Computed values

BiGa(BO<sub>3</sub>)<sub>2</sub> [C2] was studied in HSE06, where its calculated energy gap equals 5.5 eV.

Within HSE06, Li2LuHfN3 [R3m] is found to have a calculated energy gap of 2.4 eV.

Within HSE06, KCuIr<sub>2</sub>S<sub>4</sub> [R3m] is found to have a calculated energy gap of 1.6 eV.

Sn7Nb12O44 [P-1] was studied in PBE0, where its calculated energy gap equals 5.0 eV.

Within r2SCAN, MnGaO<sub>3</sub> [P-1] is found to have a calculated energy gap of 1.6 eV.

CdCl2 [Pnnm] was studied in r2SCAN+rVV10, where its calculated energy gap equals 3.4 eV. Measurements on CdCl2 (phase not stated) find a band gap of 6.7 eV (35 K, approximate, onset of interband transition above exciton peak, reflectance).

Within DD-r2SCANH with spin-orbit coupling, BaGa(BO<sub>3</sub>)F<sub>2</sub> [P6<sub>3</sub>/m] is found to have a calculated energy gap of 9.4 eV.

Within r2SCAN, Sr<sub>2</sub>V<sub>2</sub>AsO<sub>3</sub> [P2/c] is found to have a calculated energy gap of 0.0 eV.

Pb<sub>2</sub>Sb<sub>3</sub>O<sub>9</sub>Br [P-3] was studied in r2SCAN+rVV10, where its calculated energy gap equals 2.0 eV.

Within HSE06, B<sub>4</sub>As<sub>3</sub>P [P-43m] is found to have a calculated energy gap of 1.8 eV.

Within PBE0, Li<sub>3</sub>BaCaPN<sub>4</sub> [P2<sub>1</sub>] is found to have a calculated energy gap of 3.9 eV.

Within r2SCANh, chalcopyrite BeGeP<sub>2</sub> is found to have a calculated energy gap of 1.6 eV.

Within HSE06+D3, W<sub>4</sub>Sb(N<sub>2</sub>)(N<sub>3</sub>)<sub>23</sub> [P1] (ISPIN = 1) is found to have a calculated energy gap of 1.2 eV.

Within HSE06, EuAg<sub>23</sub>MgAl<sub>7</sub>F<sub>48</sub> [P1] is found to have a calculated energy gap of 0.0 eV.

Ba<sub>2</sub>Nb<sub>7</sub>H<sub>2</sub>O<sub>8</sub> [I4/mmm] was studied in r2SCAN, where its calculated energy gap equals 0.0 eV.

In<sub>2</sub>AlP<sub>3</sub> [Cmc2<sub>1</sub>] was studied in HSE06, where its calculated energy gap equals 2.3 eV.

Within r2SCAN+rVV10, WRe<sub>3</sub>ON<sub>7</sub>H<sub>4</sub> [Pmc2<sub>1</sub>] is found to have a calculated energy gap of 0.3 eV.

Al<sub>6</sub>C<sub>3</sub>N<sub>2</sub> [R-3m] was studied in HSE06, where its calculated energy gap equals 0.4 eV.

Within r2SCAN, LiTa<sub>6</sub>Nb<sub>12</sub>C<sub>15</sub>S<sub>6</sub> [P31m] is found to have a calculated energy gap of 0.0 eV.

Within HSE06, LuCuO<sub>2</sub> [R-3m] is found to have a calculated energy gap of 3.9 eV.

Within an optimally tuned hybrid with spin-orbit coupling, PbBe4TiO7 [P63mc] is found to have a calculated energy gap of 4.7 eV.

CsK<sub>2</sub>Cu<sub>3</sub>P<sub>2</sub> [R-3m] was studied in HSE06, where its calculated energy gap equals 2.0 eV.

Within HSE06, HfZrBr<sub>8</sub> [P2] is found to have a calculated energy gap of 4.0 eV.

Within DD-r2SCANH with spin-orbit coupling, PbGa<sub>8</sub>Ti<sub>7</sub>O<sub>28</sub> [P1] is found to have a calculated energy gap of 5.3 eV.

Within HSEsol, CaPm<sub>31</sub>N<sub>31</sub>S [P1] (remark: 4f levels left out) is found to have a calculated energy gap of 0.8 eV.

La<sub>2</sub>PN [R-3m] was studied in HSEsol, where its calculated energy gap equals 0.0 eV.

Zr<sub>8</sub>N<sub>9</sub> [P-3m1] was studied in r2SCAN, where its calculated energy gap equals 0.0 eV.

Within r2SCAN, NiRu<sub>2</sub>Os<sub>7</sub>Cu<sub>6</sub>Zn<sub>2</sub>H<sub>2</sub> [P3m1] is found to have a calculated energy gap of 0.0 eV.

Cu<sub>12</sub>Hg<sub>5</sub>BeIn<sub>12</sub>S<sub>30</sub> [Cm] was studied in r2SCANh, where its calculated energy gap equals 0.8 eV.

Within r2SCAN, Ni17CuSn4Se4 [P4mm] is found to have a calculated energy gap of 0.0 eV.

TiAl [Pmma] was studied in r2SCAN, where its calculated energy gap equals 0.0 eV. Measurements on TiAl (P4/mmm) find a band gap of 0 eV (metallic, no gap).

MoHg7SbP12 [P-3] was studied in HSE06, where its calculated energy gap equals 0.1 eV.